Computed values

## D022 niobium trialuminide
GGA-PBEsol results
average volume per atom: 16 Å^3/atom

## O6Pb2SnTi in No. 99
r2SCAN+rVV10 results
average volume per atom: 13 Å^3/atom

## beta-diplatinum silicide, at 5 GPa
PET-MAD-S 1.6 (machine-learned potential) results
average volume per atom: 14 Å^3/atom
observed: Pt2Si (I4/mmm) at ambient pressure: volume 15.49 Å³/atom (diffraction)

## B2Ba2HgO6 in No. 166, at 8 GPa
GGA-PBE results
average volume per atom: 13 Å^3/atom

## C5Si3Ti2 in No. 156, +1% uniaxial strain along [0001]
PET-OMat-S (machine-learned potential) results
average volume per atom: 12 Å^3/atom

## silver metaborate in No. 14
GGA-PBEsol results
average volume per atom: 11 Å^3/atom

## CoRuSi2 in P4mm, at 6 GPa
GGA-PBE results
average volume per atom: 12 Å^3/atom

## CdO9Sn3Sr2 in No. 123, at 4.5 GPa
r2SCAN meta-GGA results
average volume per atom: 13 Å^3/atom